DFT results

At the HSE06 hybrid DFT level, W4Sr7O19 (C2/m, no. 12) shows a computed minimum direct band gap of 4.31 eV, a computed energy gap including spin-orbit interaction of 4.25 eV, a ρ_calc of 6.90 g cm⁻³ and an energy above the lowest-energy combination of other phases of 10 meV per atom.

At the r2SCAN meta-GGA level, Cu4PtEr (R3m, no. 160) shows a V/N of 14.8 Å³/atom.

At the r2SCAN meta-GGA level, Pt2FeTa (112) (I4/mmm, no. 139) (slab: large) shows an E_ads of CO (r2SCAN) of -1.51 eV.

At the PBE0 level, low-temperature lithium orthoarsenate shows a ΔEf of -2.01 eV atom⁻¹. As measured, it has a formation enthalpy of -1702 kJ/mol (298 K, Barin's thermochemical tables).

According to r²SCAN+U, CoBaTeO6 (P312, no. 149) has a ρ_calc of 5.38 g cm⁻³ and an energy above the lowest-energy combination of other phases of 3 meV per atom.

According to HSE06+D3, Cu2ZnGeTe2S2 (Fmm2) has a ΔEf of -0.34 eV atom⁻¹.

According to r2SCAN meta-GGA, Ta2Sc2C3 (R-3m, no. 166) has a ρ_calc of 8.56 g cm⁻³, a cohesion energy of 7.23 eV atom⁻¹ and a Fermi-level density of states of 0.458 per eV per atom.

At the r2SCAN meta-GGA level, the (211) surface of La3Ga5O12 (Ia-3d) (remark: may be polar) shows a surface energy σ of 1.46 J m⁻².

At the RPBE level, the (010) surface of LiCu2O2 (Pnma) (remark: relaxed again to a volume 9% larger than its try's) shows an adsorption energy of CH3 calculated with the RPBE functional of 0.40 eV.

At the r2SCAN meta-GGA level, ZnBa4O (010) (Cmcm, no. 63) shows an electron work function of 2.34 eV.

According to r²SCAN+rVV10, RhNiMg4 (211) (I422, no. 97) (non-spin-polarized) has a surface energy σ of 1.37 J m⁻².

At the r2SCAN meta-GGA level, CeRhIn5 (P4/mmm) shows a computed electronic band gap of 0.00 eV. In experiments on it, the band gap is 0 eV (a metal, no gap).

At the r²SCAN with independent particles and HSE06's gap level, wurtz-stannite MgCu2SiS4 (gap: HSE06, wavelength: 589, thickness: 500) shows a polarization-dependent absorption edge shift of 0.20 eV, an abs. coeff. (589 nm) of 0.00 per μm, a photovoltaic efficiency limit for an absorber thickness of 500 nm of 2.3 %, a high-frequency dielectric constant ε∞ in the independent-particle approximation of 5.69 and a Vd of 15.7.

According to r2SCAN meta-GGA, Al4RhEr2Ge2 (I4/mmm, no. 139) (remark: 4f moments left out) has a net magnetization of 0.00 μB/atom.

At the r²SCAN+rVV10, without spin-orbit coupling, averaged at 300 K, over all directions level, Be2PbK2F8 (R-3m, no. 166) shows a ⟨mh*⟩ of 5.15 mₑ.

At the HSE06 hybrid DFT level, magnesium pyrovanadate (P-1, no. 2) shows a computed electronic band gap of 4.32 eV.

At the HSE06 hybrid DFT level, AgB26N27 (Cm) shows a computed electronic band gap of 2.08 eV.

According to r2SCAN meta-GGA, InCu4Mg (311) (F-43m, no. 216) has a surface energy σ of 1.38 J m⁻².

At the HSE06 hybrid DFT level, erbium hafnate (Fd-3m, no. 227) shows a ΔEf of -3.67 eV atom⁻¹.

At the r2SCAN meta-GGA level, CoThSi3 (I4mm, no. 107) shows a ΔEf of -0.64 eV atom⁻¹.

According to r2SCAN meta-GGA, Ni47CoGe16 (I4/mmm, no. 139) has a modulus of elasticity in shear of 99 GPa and an E-modulus of 257 GPa.

According to HSE06+D3, Cu2ZnGeTe3S (Cm) has a computed minimum direct band gap of 0.85 eV, a computed energy gap including spin-orbit interaction of 0.53 eV, a ρ_calc of 5.92 g cm⁻³ and an energy above the lowest-energy combination of other phases of 41 meV per atom.

According to RPBE, the (211) surface of HfZr4N4 (I4/m) (slab: large) has a DFT-RPBE adsorption energy E_ads of H of -1.18 eV.

According to r2SCAN meta-GGA, the (111) surface of L12 La3In (Pm-3m) has a r²SCAN adsorption energy E_ads of molecularly adsorbed H2O of -0.78 eV.

According to r2SCAN meta-GGA, PrGeSi (001) (Imma, no. 74) (remark: on (001), next to Ge and Pr) has an activation barrier Ea for H2(ads) dissociation calculated with the r2SCAN functional of 0.65 eV, a DFT-r2SCAN reaction barrier for H2 dissociation starting from the free molecule and clean surface of 0.528 eV, an adsorption energy ΔE_ads of H2 dissociated into neighboring fragments, calculated with r2SCAN of -0.01 eV and a r2SCAN transition-state energy for H2 dissociation of 0.53 eV.

According to r2SCAN meta-GGA, BiErSr2O6 (001) (P21/c, no. 14) (remark: with the H2O split) has an E_ads(H2O) on a metal or metalloid ion of -1.98 eV.

At the r2SCAN meta-GGA level, UThC2 (R-3m, no. 166) (remark: the magnetic order is undecided) shows a maximum on-site magnetic moment of 0.33 μB, a net magnetization of 0.00 T, a magnitude of the spin polarisation P at the Fermi energy of 0.00 % and an energy advantage of parallel spin alignment over the best alternative arrangement of -3 meV per magnetic atom.

At the r2SCAN meta-GGA level, InY2 (P63/mmc, no. 194) shows a ρ_calc of 5.70 g cm⁻³, an energy above the lowest-energy combination of other phases of -3 meV per atom, a cohesion energy of 4.04 eV atom⁻¹ and a Fermi-level density of states of 0.59 per eV per atom.

According to band alignment (HSE06, as a correction to r²SCAN+rVV10), h-yttrium indate (11-20) has a lower of the HSE06 electron and hole injection barriers from CdTe of 0.90 eV, an Ev(CdTe) − Ev (HSE06, lowest-energy facet) of 0.90 eV and an electron injection barrier from CdTe at the most stable face (HSE06) of 1.12 eV.

At the HSE06 hybrid DFT level, SnZrO3 (R-3, no. 148) shows a computed minimum direct band gap of 4.06 eV and a computed energy gap including spin-orbit interaction of 3.15 eV.

According to r²SCAN+rVV10, Ag3SnTe3 (P21/c) has a ΔEf of -0.03 eV atom⁻¹.

At the HSE06 hybrid DFT level, SnCdNa2S4 (Pmn21, no. 31) shows a V/N of 27.2 Å³/atom.